Calculated properties

AlB3N2P2 (P3m1)
functional: GFN1-xTB (tight binding)
remark: without LO-TO splitting
highest phonon wavenumber at q = 0 (without LO–TO splitting): 1097 1/cm

Mg₃PH₃ (Pm-3m)
functional: PET-OMat-S (machine-learned potential)
wavenumber of the lowest-lying optical phonon at the Brillouin zone centre (negative if imaginary): -277.0 1/cm

WZ indium arsenide, (0001) biaxial strain, ε = -1%
functional: GFN1-xTB (tight binding)
remark: without LO-TO splitting
highest phonon wavenumber at q = 0 (without LO–TO splitting): 237 1/cm
expt.: InAs (P63mc): highest zone-centre phonon = 217.2 cm⁻¹ (nanostructure, 78 K, Raman scattering)

ordered Ga₁.₅Al₀.₅O₃ (Cm), (010) biaxial strain, ε = -1.5%
functional: GFN1-xTB (tight binding)
cell volume per atom: 10.9 Å3/atom

wurtzite zinc selenide (P6₃mc)
functional: LDA
cell volume per atom: 21.8 Å3/atom
expt.: volume = 22.39 Å³/atom (diffraction)

NiZn (R-3m), C2/m before relaxation
functional: GGA-PBEsol
average DOS within approximately ±0.2 eV of the Fermi level: 0.768 states/eV per atom
⟨v_F⟩: 4.120 10⁵ m/s

Ru₃Pd₂Ge₂Si₃ (Cmmm)
functional: r²SCAN
formation energy from the elements: -0.27 eV per atom

Ag₅F₃I₂ (Immm)
functional: PBE+D3(BJ)
cell volume per atom: 19.3 Å3/atom

Sr₂H₃NO₆ (P-62m)
functional: GGA-PBEsol
average electron effective mass: 2.31 m_0

TiO2-II (Pbcn), +1% uniaxial strain along [010]
functional: Buckingham (force field)
total energy per atom referenced to zero strain: 0.688 meV atom⁻¹
σ (uniaxial, tension positive): 2.200 GPa

FeNiGe2 (Pmc21), -1.5% biaxial strain in the (001) plane
functional: GGA-PBEsol
average DOS within approximately ±0.2 eV of the Fermi level: 0.748 states/eV per atom
spin polarization around the Fermi energy: -55.31 %
highest spin magnetic moment among all atomic sites: 1.385 μB

MgBe₂As₂ (P-3m1)
functional: HSE06@PBE
calculated direct band gap: 3.294 eV

Na₂LiF₃ (P-3m1), (0001) biaxial strain, ε = -2%
functional: GGA-PBE
calculated direct band gap: 6.707 eV

ordered SnS₁.₂₅Se₀.₇₅ (Pm), 50% unlike-species pairs, Pm ordering
functional: HSEsol
calculated direct band gap: 1.547 eV
expt.: SnS1.25Se0.75 (alloy, P-3m1): optical gap = 1.71 eV (300 K, piezoreflectance)

Sn2SSe3 (P3m1)
functional: LDA
average DOS within approximately ±0.2 eV of the Fermi level: 0.424 states/eV per atom

ordered Sn₀.₅Ge₀.₅Se, two-dimensional crystal
functional: rev-vdW-DF2
lattice parameter along the a axis: 4.056 Å
b: 4.444 Å
⟨d_NN⟩: 2.633 Å
thickness between the outermost atoms: 8.432 Å

NbMoN2 (P-3m1), +2% biaxial strain in the (11-20) plane
functional: GGA-PBEsol
lattice parameter along the a axis: 2.901 Å
unit-cell parameter c: 5.829 Å
mass per unit volume: 8.627 g/cm³
⟨d_NN⟩: 2.197 Å
shortest Mo–neighbor distance in the first coordination shell: 2.187 Å
longest Mo–X distance (X = first-shell neighbor): 2.194 Å

cubic K3Sb (Fm-3m), at 0.5 GPa
functional: mBJ
calculated direct band gap: 2.240 eV
expt.: K3Sb (cubic, Fm-3m): band gap = 1.4 eV (p-type photocathode)

GaAl3O6 (R-3), +2% uniaxial strain along [11-20]
functional: GGA-PBE
average electron effective mass: 0.35 m_0

ordered Sn₀.₅Si₀.₅O₂ (Cmmm), (001) biaxial strain, ε = +2%
functional: rigid-ion Morse (force field)
total energy per atom referenced to zero strain: 11.70 meV atom⁻¹
average in-plane stress (tensile positive): 9.017 GPa

Li₆ZnO₄ (P4₂/nmc), (001) biaxial strain, ε = +1.5%
functional: PET-OMAD-S (machine-learned potential)
cell volume per atom: 9.1 Å3/atom

WReS3Se (P3m1)
functional: PBE+D3(BJ)
formation energy from the elements: -0.55 eV per atom

ordered Sc₀.₇₅In₀.₂₅N (Pmmm), +4.5% shear, axes [100] and [010]
functional: PET-MAD-S 1.6+D3(BJ) (machine-learned potential)
total energy per atom referenced to zero strain: 11.27 meV atom⁻¹
shearing stress: 7.017 GPa

PbSnSe₂ (R-3m), at 2 GPa
functional: GGA-PBEsol
lattice parameter along the a axis: 4.211 Å
unit-cell parameter c: 20.66 Å
mass per unit volume: 7.597 g/cm³
⟨d_NN⟩: 2.962 Å
shortest Pb–neighbor distance in the first coordination shell: 3.014 Å
longest Pb–X distance (X = first-shell neighbor): 3.014 Å